First-principles data

r²SCAN+rVV10 predicts that orthorhombic NiMnSeS (space group Pmm2) (+2% [010] uniaxial strain) has a unit cell dimension a of 3.573 Å, a b lattice parameter of 3.695 Å, a cell parameter along the c axis of 5.228 Å, a ρ of 5.404 g/cc, a nearest-neighbor distance averaged over all atoms of 2.206 Å and a minimum distance from Ni to its nearest neighbors of 2.187 Å. HSE12 gives bct In (+3% uniaxial deformation along [001], cell otherwise fixed) a computed band gap Eg of 0.0 eV. In the lab, unstrained In (I4/mmm) shows a band gap of 0 eV (a metal, no gap). DFT-PBEsol gives orthorhombic Mo5CrTa6 (space group Immm) a Debye characteristic temperature from elastic data of 326.0 K. r²SCAN+rVV10 predicts that orthorhombic CoTaTe5 (space group Cmcm) has an atomic volume of 26 Å³/atom. DFT-HSE06 gives B27-TiB an atomic volume of 10 Å³/atom. As measured, TiB (Pnma) has a volume of 10.67 Å³/atom (diffraction). DFT-r2SCAN predicts that an ultrathin sheet of ZrSiTe (uniaxial strain of +2% parallel to the shortest primitive vector) has a nearest-neighbor distance averaged over all atoms of 2.797 Å, a thickness t measured between outermost atomic centres of 7.029 Å, a minimum distance from Si to its nearest neighbors of 2.618 Å, a longest Si bond length in the first coordination shell of 2.832 Å and an in-plane transverse strain of -0.288 %. DFT-HSE06 predicts that cubic AlCoMn2 (space group F-43m) (biaxially strained by -1.5% in the (110) plane) has a highest spin magnetic moment among all atomic sites of 3.724 Bohr magnetons. evGW@r²SCAN gives rhombohedral Ba3Te2O9 (space group R-3m) a computed lowest direct bandgap of 2.315 eV. r²SCAN+rVV10 gives tetragonal Ni2Ta3 (space group I4/mmm) a density of states N(E) averaged over approximately EF ± 0.2 eV of 0.694 states/eV per atom. DFT-PBEsol predicts that tetragonal Cu2Ni5V (space group I4/mmm) (+2.4% equibiaxial strain in (001), other strain components zero) has a density of states N(E) averaged over approximately EF ± 0.2 eV of 0.730 states/eV per atom, a total energy per atom referenced to zero strain of 16.40 meV/atom and an average in-plane stress (tensile positive) of 9.720 GPa. N12 predicts that monoclinic TlKO (space group C2/m) (+1.6% [100] uniaxial strain) has an electron effective mass m* of 0.42 mₑ. MS1 predicts that tetragonal Pb3MgS2SeTe (space group I4mm) (+1.6% uniaxial deformation along [110], cell otherwise fixed) has a computed lowest direct bandgap of 0.910 eV. SCAN+rVV10 predicts that tetragonal PtCePO (space group P4/nmm) (under 16 GPa pressure) has a computed band gap Eg of 0.0 eV. BLYP gives VMoB2 (space group Pm) a density of states N(E) averaged over approximately EF ± 0.4 eV of 0.465 states/eV per atom. BEEF-vdW predicts that In4BAs3Sb2 (space group R3m) (+0.5% biaxial strain in the (11-20) plane) has a total energy per atom referenced to zero strain of 0.367 meV/atom and an average in-plane stress (tensile positive) of 0.440 GPa. DFT-PBEsol gives orthorhombic AlAg7 (space group Fmmm) a formation energy from the elements of -0.1 eV/atom. r²SCAN+rVV10 predicts that monoclinic BiSnS (space group C2/m) has a minimum distance from Sn to its nearest neighbors of 2.435 Å and a longest Sn bond length in the first coordination shell of 2.435 Å. PET-OMat-S (machine-learned potential) predicts that cubic WK3O4F (space group P-43m) has a longitudinal acoustic velocity (polycrystalline average) of 3.415 km/s, a polycrystalline shear wave velocity of 1.687 km/s and a Debye characteristic temperature from elastic data of 203.9 K. MACE-MPA-0 (machine-learned potential) gives MnCo2Cu4Pt (space group Fmm2) a lowest zone-centre optic mode frequency (negative when imaginary) of 32.10 cm⁻¹. optB88-vdW predicts that tetragonal ordered In2CS0.5Se0.5 (space group I-4) has a computed band gap Eg of 0.3 eV. SCAN predicts that L12 Pt3Y has an atomic volume of 17 Å³/atom. When it is measured, the volume is 16.84 Å³/atom (diffraction). GAM gives orthorhombic BiTi2Sb3 (space group Fmm2) an atomic volume of 22 Å³/atom. r²SCAN-L gives orthorhombic Au4HfScSi2 (space group Amm2) (biaxially strained by -2.4% in the (001) plane) a density of states N(E) averaged over approximately EF ± 0.2 eV of 0.263 states/eV per atom. DFT-r2SCAN predicts that triclinic GaAl3N3P (space group P1) has a formation energy from the elements of -1.0 eV/atom.